| Compound | Space group | Case | Functional | Result | lab value |
|---|---|---|---|---|---|
| C₆H₆IP | P2₁/m, #11 | at p = 1 GPa | HSE06+D3 | length of lattice vector a 7.388 Å; lattice parameter b 6.659 Å; lattice constant c 7.099 Å; crystallographic density Dx 2.247 g/cc; mean nearest-neighbour (NN) spacing 1.246 Å; shortest P–neighbor distance in the first coordination shell 1.713 Å | - |
| Co5Al6 | Immm | -0.8% uniaxial strain along [100] | r2SCAN meta-GGA | length of lattice vector a 3.970 Å; lattice parameter b 5.576 Å; lattice constant c 11.99 Å; crystallographic density Dx 5.710 g/cc; mean nearest-neighbour (NN) spacing 2.421 Å; shortest Al–neighbor distance in the first coordination shell 2.407 Å | - |
| Ti₄CN₃ | Cmmm, #65 | - | r2SCAN meta-GGA | length of lattice vector a 6.028 Å; lattice parameter b 8.531 Å; lattice constant c 3.011 Å; crystallographic density Dx 5.266 g/cc; mean nearest-neighbour (NN) spacing 2.121 Å | - |
| C₄H₉N₅ | C2/c, #15 | under biaxial strain of -1.5% in the (001) plane | HSE06+D3 | length of lattice vector a 15.78 Å; lattice parameter b 6.009 Å; lattice constant c 12.88 Å; crystallographic density Dx 1.394 g/cc; mean nearest-neighbour (NN) spacing 1.150 Å; shortest H–neighbor distance in the first coordination shell 1.066 Å | - |
| Sc2Ni9Ga | P4/mmm | - | GGA-PBEsol | length of lattice vector a 3.634 Å; lattice constant c 10.71 Å; crystallographic density Dx 8.073 g/cc; mean nearest-neighbour (NN) spacing 2.517 Å; shortest Ni–neighbor distance in the first coordination shell 2.464 Å; distance from Ni to its farthest first-shell neighbor 2.599 Å | - |
| NbW₂Pt₂Al₄ intermetallic | C222, #21 | at p = 8 GPa | r2SCAN meta-GGA | length of lattice vector a 4.706 Å; lattice parameter b 8.382 Å; lattice constant c 6.825 Å; crystallographic density Dx 11.82 g/cc; mean nearest-neighbour (NN) spacing 2.607 Å; shortest Al–neighbor distance in the first coordination shell 2.569 Å | - |
| Au₂In₂Sb (gold indium antimonide) | P3̄m1, #164 | under biaxial strain of -1% in the (0001) plane | r2SCAN meta-GGA | length of lattice vector a 4.415 Å; lattice constant c 7.116 Å; crystallographic density Dx 10.30 g/cc; mean nearest-neighbour (NN) spacing 2.808 Å; shortest Au–neighbor distance in the first coordination shell 2.770 Å; distance from Au to its farthest first-shell neighbor 3.031 Å | - |
| Mn₃Co₄Al intermetallic | Cmmm, #65 | - | GGA-PBEsol | length of lattice vector a 5.605 Å; lattice parameter b 11.20 Å; lattice constant c 2.830 Å; crystallographic density Dx 7.991 g/cc; mean nearest-neighbour (NN) spacing 2.426 Å; shortest Mn–neighbor distance in the first coordination shell 2.418 Å | - |
| CaCrOF₄ | Fdd2, #43 | - | PBE+U | length of lattice vector a 9.892 Å; lattice parameter b 25.22 Å; lattice constant c 6.653 Å | - |
| Li₇Mg₅Ni₄Ag₂ intermetallic | Cm, #8 | - | r2SCAN meta-GGA | length of lattice vector a 17.85 Å; lattice parameter b 4.410 Å; lattice constant c 7.508 Å; crystallographic density Dx 3.804 g/cc; mean nearest-neighbour (NN) spacing 2.607 Å; lattice angle β of the conventional cell 113.6 degrees | - |
| La₆P₃As₂Bi | C2/m, #12 | - | r2SCAN meta-GGA | length of lattice vector a 19.14 Å; lattice parameter b 4.378 Å; lattice constant c 8.802 Å; crystallographic density Dx 5.949 g/cc; mean nearest-neighbour (NN) spacing 3.039 Å; lattice angle β of the conventional cell 103.4 degrees | - |
| Sr₂HfTiO₆ (strontium hafnium titanium oxide) | P4/mmm, #123 | at p = 10 GPa | HSE06 hybrid DFT | length of lattice vector a 3.954 Å; lattice constant c 7.841 Å; crystallographic density Dx 6.741 g/cc; mean nearest-neighbour (NN) spacing 2.098 Å; shortest Sr–neighbor distance in the first coordination shell 2.724 Å; distance from Sr to its farthest first-shell neighbor 2.845 Å | - |
| Sr₃WO₆ (strontium tungsten oxide) | C2/m, #12 | under biaxial strain of -1% in the (010) plane | HSE06 hybrid DFT | length of lattice vector a 10.02 Å; lattice parameter b 5.968 Å; lattice constant c 5.916 Å; crystallographic density Dx 6.113 g/cc; mean nearest-neighbour (NN) spacing 2.083 Å; shortest W–neighbor distance in the first coordination shell 1.920 Å | - |
| Ag₃AsSe₃ | R3c, #161 | under biaxial strain of -1.5% in the (0001) plane | r2SCAN meta-GGA | length of lattice vector a 11.20 Å; lattice constant c 9.222 Å; crystallographic density Dx 6.320 g/cc; mean nearest-neighbour (NN) spacing 2.480 Å; shortest Ag–neighbor distance in the first coordination shell 2.546 Å; distance from Ag to its farthest first-shell neighbor 2.849 Å | unstrained Ag3AsSe3 (R3c): a = 11.299, c = 8.759 Å (diffraction) |
| WRh₂Al intermetallic | P4/mmm, #123 | - | r2SCAN meta-GGA | length of lattice vector a 2.822 Å; lattice constant c 6.976 Å; crystallographic density Dx 12.45 g/cc; mean nearest-neighbour (NN) spacing 2.607 Å; shortest W–neighbor distance in the first coordination shell 2.743 Å; distance from W to its farthest first-shell neighbor 2.822 Å | - |
| Cr₃CP | Cmcm, #63 | nonmagnetic calculation | GGA-PBEsol | length of lattice vector a 2.850 Å; lattice parameter b 9.835 Å; lattice constant c 7.255 Å; crystallographic density Dx 6.499 g/cc; mean nearest-neighbour (NN) spacing 1.998 Å | Cr3CP (Cmcm): a = 3.051, b = 9.702, c = 7.295 Å (on the paper's own axes) |